Simulation summary

ordered WS₁.₅Se₀.₅ (Pmn2₁, No. 31), I_Se, site fraction 1/4 | PBE+D3(BJ) | a: 3.189 Å | length of lattice vector b: 12.54 Å | length of lattice vector c: 5.507 Å | mean distance between the dopant and its 3 nearest neighbours: 2.778 Å | atomic volume change ΔΩ/Ω_0: 1.662 %
ordered Sn₀.₂₅Ge₀.₇₅Te₀.₂₅Se₀.₇₅ (Pm, No. 6) | rVV10 | a: 4.771 Å | length of lattice vector b: 4.056 Å | length of lattice vector c: 11.32 Å | theoretical density: 5.314 g/cm³ | average nearest-neighbor distance: 2.687 Å | average distance from Te to its 3 nearest neighbors: 2.915 Å
rhombohedral graphite (carbon) (R3̄m, No. 166), O_C, site fraction 1/32 | rev-vdW-DF2 | a: 2.465 Å | length of lattice vector c: 9.895 Å | mean distance between the dopant and its 3 nearest neighbours: 1.490 Å | atomic volume change ΔΩ/Ω_0: -0.887 %
CuPt-ordered InAlP2 (R3m), Ge substituting for P (next to 1 Al and 3 In), under -2.4% of biaxial strain in the (0001) plane ({111} on the underlying cubic axes), 7.14% Ge | PBEsol | a: 3.913 Å | length of lattice vector c: 20.15 Å | mean distance between the dopant and its 4 nearest neighbours: 2.501 Å | atomic volume change ΔΩ/Ω_0: 1.034 %
WReO₆ (P4/mmm, No. 123) | PBEsol | a: 3.787 Å | length of lattice vector c: 7.577 Å
Cs₂CrS₂ (Ibam, No. 72), Br_S, 25% Br substitution | PBEsol | a: 7.292 Å | length of lattice vector b: 13.79 Å | length of lattice vector c: 6.736 Å | mean distance between the dopant and its 2 nearest neighbours: 3.131 Å | atomic volume change ΔΩ/Ω_0: 8.321 %
cadmium germanium diphosphide chalcopyrite | PBEsol | a: 5.718 Å | length of lattice vector c: 10.85 Å [experimental value: a = 5.741, c = 10.775 Å]
platinum dibismuthide (P31m, No. 157), Ge_Bi (site 2 of 3), site fraction 1/18 | PBEsol | a: 6.553 Å | length of lattice vector c: 6.125 Å | mean distance between the dopant and its 3 nearest neighbours: 2.528 Å | atomic volume change ΔΩ/Ω_0: -0.710 %